Simulation summary

post-perovskite CoNaF3 | DFT (PBEsol) | cell volume per atom: 11.3 A^3/atom; vs lab value: CoNaF3 (Pnma): volume 11.83 Å³/atom (293 K, diffraction)
tin tungstate (SnWO4) (Cc) | r2SCAN meta-GGA | cell volume per atom: 13.8 A^3/atom; vs lab value: SnWO4 (Pnna): volume 13.65 Å³/atom (diffraction)